| Formula | Symmetry | Case | Method | Remark | Result | experiment |
|---|---|---|---|---|---|---|
| rhombohedral YGaO₃ | R32 | neutral Ga antisite on the Y site, supercell of 40 atoms | HSE | - | calculated widest band gap in the vicinity of the Fermi level 4.628 eV; calculated E_gap (HOMO-LUMO) 4.628 eV | - |
| tetragonal CaFCl | P4/nmm | biaxially strained by +0.75% in the (001) plane | HSE06@PBE | - | calculated widest band gap in the vicinity of the Fermi level 7.273 eV; calculated E_gap (HOMO-LUMO) 7.273 eV | - |
| H2Mg2SiO5 | Cm | neutral H vacancy (site 1 of 2), 40-atom cell | GGA-PBEsol | doubtful: a label or description may not fit the structure that was computed | calculated widest band gap in the vicinity of the Fermi level 4.303 eV; calculated E_gap (HOMO-LUMO) 0.032 eV | - |
| In2Al4P3As3 | Cm | Si substituting for P (next to 1 Al and 3 In), 11.1% Si | r2SCAN+D4 | - | calculated widest band gap in the vicinity of the Fermi level 1.502 eV; calculated E_gap (HOMO-LUMO) 0.000 eV | - |
| orthorhombic Na₄AgCl₅ | Immm | I substitutional on Cl (site 2 of 3), 1 in every 15 substituted | PW91 | - | calculated widest band gap in the vicinity of the Fermi level 2.647 eV; calculated E_gap (HOMO-LUMO) 2.647 eV | - |
| 4H-SnSe₂ | - | biaxially strained by -3% in the (0001) plane | B3LYP | - | calculated widest band gap in the vicinity of the Fermi level 1.252 eV; calculated E_gap (HOMO-LUMO) 1.252 eV | unstrained SnSe2 (P-3m1): band gap 1.02 eV |
| rhombohedral ScInAl₂O₆ | R3 | neutral In-site vacancy, supercell of 40 atoms | HSEsol | - | calculated widest band gap in the vicinity of the Fermi level 3.307 eV; calculated E_gap (HOMO-LUMO) 0.836 eV; net spin magnetic moment per cell 3 μ_B; maximum site-projected spin moment 0.647 μ_B | - |
| monoclinic Ga₂AlAs₂Sb | Cm | - | GGA-PBE | - | calculated widest band gap in the vicinity of the Fermi level 0.321 eV; calculated E_gap (HOMO-LUMO) 0.321 eV | - |
| Sb₆SSe₄Te₄ | - | Si substitutional on Sb (site 3 of 4) in a sheet, 5.56% Si-doped | HSE | doubtful | calculated widest band gap in the vicinity of the Fermi level 0.336 eV; calculated E_gap (HOMO-LUMO) 0.336 eV | - |
| WMoS4 | P-3m1 | - | r2SCAN+rVV10 | - | calculated widest band gap in the vicinity of the Fermi level 0.979 eV; calculated E_gap (HOMO-LUMO) 0.979 eV | WMoS4 (alloy, P63/mmc): band gap 1.4 eV (photoluminescence at ambient conditions) |
| cubic MgCdGa₄O₈ | F-43m | - | DFT-LDA | - | calculated widest band gap in the vicinity of the Fermi level 2.054 eV; calculated E_gap (HOMO-LUMO) 2.054 eV | - |
| tetragonal In₄Ga₃AlN₈ | P-4 | neutral N-site vacancy (next to 1 Al, 2 Ga and 1 In), supercell of 32 atoms | r²SCAN | - | calculated widest band gap in the vicinity of the Fermi level 1.481 eV; calculated E_gap (HOMO-LUMO) 0.000 eV | - |
| rhombohedral CdZn₄Se₅ | R3m | - | GGA-PBEsol | - | calculated widest band gap in the vicinity of the Fermi level 0.794 eV; calculated E_gap (HOMO-LUMO) 0.794 eV | Cd0.2Zn0.8Se (alloy, zincblende, F-43m): band gap 2.37 eV (film, 300 K, spectroscopic ellipsometry) |
| monoclinic SnGe₂N₄ | Cc | - | r²SCAN | - | calculated widest band gap in the vicinity of the Fermi level 1.072 eV; calculated E_gap (HOMO-LUMO) 1.072 eV | - |
| orthorhombic HgO | - | P substitutional on O, 1 in every 16 substituted | HSE06@PBE | - | calculated widest band gap in the vicinity of the Fermi level 1.078 eV; calculated E_gap (HOMO-LUMO) 1.078 eV; net spin magnetic moment per cell 1 μ_B; maximum site-projected spin moment 0.209 μ_B | undoped HgO (Pnma): band gap 2.19 eV (powder, photoconductivity) |
| CuPt-type InAlP₂ | - | Sn substitutional on Al, 25% Sn-doped | PBE+D3(BJ) | - | calculated widest band gap in the vicinity of the Fermi level 0.327 eV; calculated E_gap (HOMO-LUMO) 0.000 eV | Al0.5In0.5P (alloy, F-43m): smallest direct gap 2.69 eV (film, 5 K) |